InBa2O3F (P4/nmm), (001) in-plane biaxial strain of -2%
functional: GW (G₀W₀@HSE06)
theoretical E_gap: 4.23 eV
observed: unstrained InBa2O3F (P4/nmm): band gap = 4.28 eV (powder, diffuse reflectance)